Compound, Symmetry, Case, Functional, Calculated electronic band gap [eV], measured
In₂AlPAs₂, Cm, under 2 GPa, HSE06@PBE, 1.31, -
FePtNi₂, Pmmm, -, AM05, 0.00, -
In2O, Pn-3m, -, LAK, 0.00, -
SrHfO3, P4mm, -, WC, 3.73, "SrHfO3 (cubic perovskite, Pm-3m): band gap 6.1 eV"
KLaTi₂O₆, P4/mmm, under +2.4% shear between [100] and [001], GGA-PBEsol, 1.82, -
TiSeTe, P-6m2, "(0001) biaxial strain, ε = -1.5%", rev-vdW-DF2, 0.00, -
SrTiO₃, Amm2, under 1.5 GPa, HSEsol, 3.25, SrTiO3 (Pm-3m) at ambient pressure: band gap 3.2 eV (298 K)
zinc-blende GaAs, -, "+2% strain along [111], no Poisson relaxation", HSE06@PBE, 1.03, "unstrained GaAs (cubic, F-43m): band gap 1.35 eV"
Cd₂Zn₃SeTe₄, R3m, under 2 GPa, GGA-PBEsol, 0.57, -
CaZrC4, P-1, +1.2% biaxial strain in the (001) plane, GGA-PBE, 0.00, -
ε-In₂S₃, -, -, PBE0@PBE, 1.75, "In2S3 (beta, tetragonal, I41/amd): band gap 2.0 eV (single crystal, optical absorption)"
WMoPt₃Al₇, P312, "(11-20) biaxial strain, ε = -1.5%", r2SCAN meta-GGA, 0.00, -
WMoS4, Pm, -1.2% biaxial strain in the (001) plane, PBE+D3(BJ), 0.00, "unstrained WMoS4 (alloy, P63/mmc): band gap 1.4 eV (photoluminescence at ambient conditions)"
Cu₂InGaSe₄, I-4, "(001) biaxial strain, ε = -1.5%", GGA-PBE, 0.00, -
KBiZr2O6, Fm-3m, -, GGA-PBE, 0.84, -
hexagonal K₃Sb, -, "+2% (0001) biaxial strain, out-of-plane dimension fixed", mBJ, 1.61, "K3Sb (hexagonal, P63/mmc): band gap 1.1 eV (n-type photocathode)"
HfZr₂TiO₈, P-4m2, under 8 GPa, GGA-PBE, 2.35, -
ordered Ga₀.₅Al₀.₅As, P3m1, "P3m1 ordered phase, 50% dissimilar pairs", HSEsol, 1.49, -
tetragonal WO₃, P4/ncc, -, HSE06@PBE, 2.39, "WO3 (monoclinic, P21/c): band gap 2.8 eV"
TaNbS₂Te₂, P-6m2, -, r²SCAN+rVV10, 0.00, -
AlBNAs, Pmm2, -, PBE+D3(BJ), 0.00, -
ordered CdSe₀.₅Te₀.₅, P3m1, "+1.6% (0001) biaxial strain, out-of-plane dimension fixed", LAK, 0.93, -
ordered W₀.₅Mo₀.₅O₃, P2₁, under +2.25% shear between [100] and [010], HSE06@PBE, 2.92, -
3R-WS₂, R3m, -, HSE06@PBE, 1.35, optical gap 2.07 eV (3R)